DFT-r2SCAN run on trigonal SrBiRuO₆ (P3̄1m) finished: formation energy = -1.52 eV/atom
DFT-r2SCAN run on γ-ZrH finished: formation energy = -0.49 eV/atom
DFT-r2SCAN run on orthorhombic NbMoIr₂ (Pmm2) finished: formation energy = -0.42 eV/atom
r²SCAN+rVV10 run on RbLi2CuS2 (I4/mmm) finished: formation energy = -1.13 eV/atom
r²SCAN+rVV10 run on RbMnCl2F (R3m) finished: formation energy = -2.27 eV/atom
DFT-r2SCAN run on LuS2 (P21/c) finished: formation energy = -1.86 eV/atom
vdW-DF3-opt2 run on orthorhombic BiSeI (Pnma) finished: formation energy = -0.42 eV/atom [experiment: formation enthalpy -102.7 kJ/mol (powder, 298 K, EMF of concentration cells)]
DFT-r2SCAN run on Fe2Ga2GeN5 (C2) finished: formation energy = -0.29 eV/atom
r²SCAN+U run on monoclinic Na₃CuFe₂O₆ (C2/m) finished: formation energy = -1.59 eV/atom
r²SCAN+rVV10 run on CoGaS3 (Cmc21) finished: formation energy = -0.59 eV/atom
DFT-r2SCAN run on tetragonal Li₂Th₃Sb₂O₄ (I4/mmm) finished: formation energy = -2.72 eV/atom
r²SCAN+U run on monoclinic KTiF₄ (P2₁/m) finished: formation energy = -3.55 eV/atom
DFT-r2SCAN run on hexagonal Zr₂CoAl₃ (P6₃/mmc) finished: formation energy = -0.56 eV/atom
DFT-HSE06 run on orthorhombic K₃Ni₂F₈ (Pmma) finished: formation energy = -2.58 eV/atom
DFT-r2SCAN run on orthorhombic SrNd₂O₄ (Pnma) finished: formation energy = -3.41 eV/atom
DFT-r2SCAN run on cubic LiCa₂Ag (Fm3̄m) finished: formation energy = -0.13 eV/atom
DFT-r2SCAN run on tetragonal VSbO₄ (I4₁md) finished: formation energy = -2.08 eV/atom
HSEsol run on CsIO2F2 (Pca21) finished: formation energy = -1.48 eV/atom
DFT-HSE06 run on monoclinic CaVSi₂O₆ (C2/c) finished: formation energy = -2.96 eV/atom
DFT-PBE run on delafossite CuTaN₂ (R3̄m) finished: formation energy = -0.53 eV/atom
DFT-r2SCAN run on AgAsS2 (Cc) finished: formation energy = -0.15 eV/atom
DFT-r2SCAN run on Ag2SiF6 (P-3m1) finished: formation energy = -2.46 eV/atom
DFT-PBE run on tetragonal La₂ScCu₂ (P4/mbm) finished: formation energy = -0.11 eV/atom
DFT-r2SCAN run on rhombohedral CsAu₃S₂ (R3̄m) finished: formation energy = -0.52 eV/atom